Calculated properties

Zr4CuGaC2 in P-6m2 by HSE12 → N(E) within ~0.2 eV of EF 0.353 states/eV per atom
Mg₇Ga in P6̄m2 by DFT (r2SCAN) → phonon-limited in-plane resistivity ρab at 300 K 11.67 μΩ·cm, c-axis resistivity due to electron-phonon scattering at 300 K 11.32 μΩ·cm, λep 0.398, electron mean free path at 300 K 11.57 nm
Pb₃MgSnS₅ in R3m by LC-ωPBE → computed bandgap energy 4.3 eV
SrPtWO₆ in P312 by DFT-PBEsol → elastic stiffness c13 68.84 GPa, elastic stiffness c33 100.4 GPa, elastic stiffness c44 38.81 GPa, ν_VRH 0.329, polycrystalline longitudinal sound velocity 4.526 km s⁻¹, speed of sound (shear waves, polycrystal) 2.284 km s⁻¹
Zr₂NbAu in P4/mmm by MACE-MPA-0 (machine-learned potential) (remark: without LO-TO splitting) → top zone-centre optical mode 160 cm^-1
TiPtS₂Se₂ in P3̄m1, 3 GPa by r2SCAN+D3(BJ) → frequency of the lowest Γ-point optical mode (negative values denote imaginary frequencies) 45.68 cm^-1
GaTaO₄ in Cmmm by DFT-PBEsol → formation energy per atom -2.5 eV per atom
C₆N₄ in P2₁/c, 1.5 GPa by HSE06+D3(BJ) → frequency of the lowest Γ-point optical mode (negative values denote imaginary frequencies) 47.12 cm^-1
Zr4RhCu in Cmmm by DFT-PBEsol → N(E) within ~0.2 eV of EF 0.554 states/eV per atom
MoRuRhPt in Pmmm by PET-OMat-S (machine-learned potential) → frequency of the lowest Γ-point optical mode (negative values denote imaginary frequencies) 64.76 cm^-1
HfNbTa₂Ge₂ in Cmcm by optB88-vdW → N(E) within ~0.4 eV of EF 0.483 states/eV per atom
ordered Ga₀.₂₅Al₀.₇₅N in Amm2, uniaxial [100] strain of -1% by PBEsol on HSE06 bands + SOC → electron mobility (directional average, 300 K) 626.4 cm²/(V s), μn (∥ stress, 300 K) 561.8 cm²/(V s), average electron mobility perpendicular to the stress at 300 K 658.7 cm²/(V s), one-third of the trace of the hole mobility tensor at 300 K 79.64 cm²/(V s), μp (∥ stress, 300 K) 183.9 cm²/(V s), μp (⊥ stress, avg., 300 K) 27.48 cm²/(V s) [experiment: Ga0.25Al0.75N (alloy, P63mc): electron mobility 21.1 cm²/(V s) (film, 9.5e+18 carriers per cm³, n-type, Si-doped)]
ordered Mg₀.₂Cd₀.₄Hg₀.₄Te in R3m, under biaxial strain of +2% in the (0001) plane by DFT-PBEsol → volume per atom 35 Å³ per atom
Mg5S4Te in I-4m2, +1% biaxial strain in the (001) plane by hybrid DFT (HSE06) → computed bandgap energy 2.6 eV
LaBiAl₂O₆ in Imm2, uniaxial [100] strain of -1.5% by hybrid DFT (HSE06) → lattice parameter a 5.285 Å, b lattice parameter 7.564 Å, lattice constant c 5.418 Å, theoretical density 7.633 g cm⁻³, nearest-neighbor distance averaged over all atoms 1.975 Å, shortest Bi–X distance (X in the first shell) 2.346 Å
PtAg3 in Pm-3m by DFT-PBEsol → formation energy per atom 0.0 eV per atom
L21 HfNi₂Ga by DFT (LDA) → volume per atom 13 Å³ per atom [experiment: volume 13.81 Å³/atom (diffraction)]
Hf₃ON in R3m by MACE-MPA-0 (machine-learned potential) (remark: without LO-TO splitting) → top zone-centre optical mode 432 cm^-1
CsLaSe₂O₈ in P3̄m1, same cell size and shape as CsLaS₂O₈ by DFT (r2SCAN) → frequency of the lowest Γ-point optical mode (negative values denote imaginary frequencies) -103.3 cm^-1, average high-frequency dielectric constant 2.590, n_avg (long-wavelength limit, mean over directions) 1.609, ne − no 0.007
CdRh₂Sn in Fm3̄m by HISS → volume per atom 16 Å³ per atom
Mg₂GeSe₄ in Fd3̄m, 4.5 GPa by hybrid DFT (HSE06) → volume per atom 21 Å³ per atom
AcGaF6 in R-3m by DFT-PBEsol → Hill-averaged shear modulus GH 41.35 GPa, isotropic Young's modulus in the Voigt–Reuss–Hill (VRH) scheme 110.1 GPa, elastic stiffness c11 163.0 GPa, elastic stiffness c12 82.99 GPa, elastic stiffness c13 66.16 GPa
TiV3C2P2 in P3m1 by DFT (r2SCAN) → phonon-limited in-plane resistivity ρab at 300 K 28.25 μΩ·cm, c-axis resistivity due to electron-phonon scattering at 300 K 21.71 μΩ·cm, λep 0.291, electron mean free path at 300 K 7.212 nm
TaCo₂In in Fm3̄m by DFT (r2SCAN) (remark: without LO-TO splitting) → top zone-centre optical mode 217 cm^-1